First-principles data

Task: estimate the PBEsol result for ScO2 (P-1).
Answer: average DOS within approximately ±0.2 eV of the Fermi level 0.312 states/eV per atom

Task: estimate the r2SCAN result for MgZrPdGa (F-43m) (remark: doubtful: two programs disagree under PBEsol).
Answer: electrical resistivity at 300 K 37.0 micro-ohm cm

Task: estimate the PET-OMat-S (machine-learned potential) result for CuCaSrBa2 (P4/mmm).
Answer: G_VRH 8.09 GPa, Hill-averaged Young's modulus 20.18 GPa, C11 25.30 GPa, C12 2.95 GPa, C13 10.31 GPa and C33 22.92 GPa

Q: What does r²SCAN+rVV10 give for AlGa2P3 (Pmm2) (remark: doubtful: it includes the strain energy of another functional's geometry)?
A: The heat of formation is -0.58 eV atom⁻¹.

Q: What does LAK give for Ru3Ta2Y (P4/mmm)?
A: The atomic volume is 18.0 Å^3/atom.

Task: estimate the r2SCAN result for Sr2SiS4 (Ama2).
Answer: calculated direct band gap 3.799 eV
As measured, Sr2SiS4 (P21/m) has an optical gap of 4.35 eV (roughly, the onset of absorption, at an unstated temperature, by diffuse reflectance, on a powder).

Task: estimate the TASK result for PbAg2BeS4 (I-4).
Answer: me* 0.37 m_0

Task: estimate the rigid-ion Morse (force field) result for SrBa3O4 (Pm-3m) (sheared by +4.5% between the [110] and [001] axes).
Answer: strain energy Es 2.405 meV/atom and shearing stress 0.860 GPa

Task: estimate the PBEsol result for InCuPdHf (Imm2).
Answer: average DOS within approximately ±0.4 eV of the Fermi level 0.399 states/eV per atom

Q: What does TM give for GaAlZn3CdAu2S8 (P1) (remark: doubtful: it includes the strain energy of another functional's geometry)?
A: The heat of formation is -0.58 eV atom⁻¹.

Task: estimate the MACE-MPA-0 (machine-learned potential) result for GaInPSb (P2221).
Answer: highest zone-center phonon frequency of the computed cell 300.9 cm^-1

Q: What does HSE06 give for RbSrMg4 (F-43m) (remark: doubtful: it includes the strain energy of another functional's geometry)?
A: The heat of formation is 0.09 eV atom⁻¹.

Q: What does r²SCAN+D3(BJ) give for TeAsCl (P63mc) (remark: without LO-TO splitting)?
A: The highest Γ-point phonon frequency is 263 cm^-1.

Q: What does r2SCAN give for Sn2Ge4Se2TeS3 (Cm) (remark: doubtful: it relaxed to a cell whose proportions differ from the given one's by over 8%)?
A: The G_VRH is 14.67 GPa, the Hill-averaged Young's modulus is 37.46 GPa, the highest zone-center phonon frequency of the computed cell is 268.1 cm^-1, the energy relative to the composition-weighted average of SnGe2SeTe2 and SnGe2SeS2 in their P3m1 forms is 16.32 meV/atom, the VRH Poisson's ratio is 0.277 and the longitudinal wave velocity of the polycrystalline aggregate is 3.067 km/s.

Task: estimate the PBEsol result for AgYO2 (P63/mmc) (at 16 gigapascals).
Answer: static relative permittivity 9.8

Task: estimate the DD-r²SCANH result for CCl2F2 (Fdd2) (at 3 gigapascals).
Answer: calculated direct band gap 9.704 eV

Q: What does HSE06 give for TaMo2 (Cmcm) (on the lattice of WMo2)?
A: The calculated bandgap energy is 0.00 eV.

Q: What does HSE06 give for CdCaSrAsSb (Cmc21) (+2% strain along the [100] axis, no transverse cell relaxation)?
A: The calculated bandgap energy is 1.18 eV.

Task: estimate the PBEsol result for Ga3P2As (P3m1).
Answer: calculated bandgap energy 1.18 eV

Q: What does HSE06 give for Ta2MoRh (P4/mmm)?
A: The Debye characteristic temperature from elastic data is 329.9 K.

Q: What does PBEsol+U give for ZnCdTe2 (Pmn21)?
A: The calculated bandgap energy is 0.86 eV.

Q: What does r²SCAN+D3(BJ)-ATM give for C15 V2Ta (Fd-3m) ((111) biaxial strain, ε = +1.6%)?
A: The atomic volume is 14.9 Å^3/atom.
Experimentally, unstrained V2Ta (Fd-3m) has a volume of 15.29 Å³/atom (diffraction).

Task: estimate the r2SCAN result for InTl3Ba4Sb4 (Cm) (remark: doubtful).
Answer: mean electronic dielectric constant ε∞ 12.50 and direction-averaged n(0) 3.536

Q: What does PBEsol give for CdMg3SSeTe2 (Cm) (at 2 gigapascals)?
A: The atomic volume is 27.7 Å^3/atom.